[hybrid DFT (HSE06)] CaZnOS (P63mc): calculated electronic band gap = 3.96 eV; vs experiment: band gap = 3.7 eV (hexagonal)
[DFT (r2SCAN)] hexagonal La2O3 (P-3m1), +0.8% biaxial strain in the (10-10) plane: average volume per atom = 16.5 Å3/atom; vs experiment: unstrained La2O3 (Ia-3): volume = 18.62 Å³/atom (diffraction)
[r²SCAN+SOC] sodium yttrium oxide (P6₃/mmc), -1% uniaxial strain along [11-20]: average volume per atom = 13.9 Å3/atom; vs experiment: unstrained NaYO2 (C2/c): volume = 13.62 Å³/atom (diffraction)
[MACE-MPA-0 (machine-learned potential)] BaCdPt2O6 (Amm2): average volume per atom = 13.1 Å3/atom
[DFT (r2SCAN)] LiAlO2 (P41212) (remark: without LO-TO splitting): highest phonon wavenumber at q = 0 (without LO–TO splitting) = 847 cm-1
[rVV10] tantalum tetrafluoride (I4/mmm), -2% biaxial strain in the (001) plane (remark: without LO-TO splitting): highest phonon wavenumber at q = 0 (without LO–TO splitting) = 587 cm-1
[mBJ] In4Sb3P (P-43m): electron effective mass = 0.03 m_0
[r²SCAN+D3(BJ)] Sn2ZrSe6 (R-3): length of lattice vector a = 6.631 Å, lattice constant c = 18.77 Å, mass density = 5.592 g/cm3, average nearest-neighbor distance ⟨dNN⟩ = 2.710 Å, shortest center-to-vertex distance in the Se coordination polyhedron = 2.708 Å, distance from Se to its farthest first-shell neighbor = 2.722 Å
[AM05] Li4CuNCl2 (Immm) (remark: without LO-TO splitting): highest phonon wavenumber at q = 0 (without LO–TO splitting) = 800 cm-1
[rSCAN] Ru3As2 (P-3m1), on the lattice of Ru3P2: calculated electronic band gap = 0.00 eV
[DFT (PBEsol)] HfZr₂CN₂ (I4mm): B0 = 262 GPa
[MACE-MPA-0 (machine-learned potential)] CsRbSiH₆ (F-43m): average volume per atom = 16.6 Å3/atom
[WC] Hf₃TaPd₂ (P4mm), on the lattice of Hf3ZrPd2 (remark: doubtful: the result may owe much to the strain of another method's geometry): density of states N(E) averaged over approximately EF ± 0.2 eV = 0.678 states/eV per atom
[DFT (PBEsol)] Cs₂NaRhF₆ (Fm-3m), +3% biaxial strain in the (001) plane: strain-induced change in total energy = 5.557 meV/atom, mean biaxial stress (tension positive) = 1.685 GPa
[hybrid DFT (HSE06)] Ti2Mo2N3 (I4/mmm): elastic stiffness coefficient c33 = 677.3 GPa, elastic stiffness coefficient c44 = 143.2 GPa, polycrystalline Poisson's ratio ν (Hill average) = 0.250, polycrystalline longitudinal sound velocity = 8.795 km/s, transverse sound velocity vt of the polycrystalline aggregate = 5.079 km/s, Debye characteristic temperature from elastic data = 767.6 K
[MACE-MPA-0 (machine-learned potential)] TiMoVCrC₂ (P4mm): B0 = 262 GPa
[DFT (PBEsol)] V2Cu3Ir3 (P-6m2): lowest zone-center optical phonon frequency (negative if imaginary) = 80.99 cm-1, ρab (phonon-limited, 300 K) = 43.86 uOhm cm, e-ph resistivity at room temperature (I ∥ c) = 25.71 uOhm cm, electron-phonon coupling constant λ = 0.352, electron MFP at room temperature = 4.594 nm
[DFT (r2SCAN)] Mg2PbZnSe4 (I-42m): electron effective mass = 0.54 m_0
[DFT (PBEsol)] Pd₂Ni (I4/mmm): B0 = 207 GPa
[PET-OMat-S (machine-learned potential)] Li₂MoOF₅ (Cm) (remark: without LO-TO splitting): highest phonon wavenumber at q = 0 (without LO–TO splitting) = 879 cm-1
[PBEsol+DMFT] NbS (P-6m2), +1% biaxial strain in the (10-10) plane: largest lasting magnetic moment of any d shell in the paramagnetic regime = 0.121 Bohr magnetons, largest instantaneous d-shell magnetic moment = 1.720 Bohr magnetons, quasiparticle mass enhancement 1/Z = 1.121
[DFT (PBEsol)] KLaZr₂O₆ (Imm2) (remark: doubtful): reciprocal of the direction-averaged inverse hole effective mass = 5.220 m_0
[DFT (r2SCAN)] Mg3ZnSe4 (R-3m), at 10 GPa: length of lattice vector a = 3.698 Å, lattice constant c = 36.22 Å, mass density = 5.274 g/cm3, average nearest-neighbor distance ⟨dNN⟩ = 2.607 Å, shortest center-to-vertex distance in the Se coordination polyhedron = 2.584 Å, distance from Se to its farthest first-shell neighbor = 2.632 Å
[hybrid DFT (HSE06)] Cs₄Na₂Li₂TeSe₃ (Fmm2): calculated electronic band gap = 3.05 eV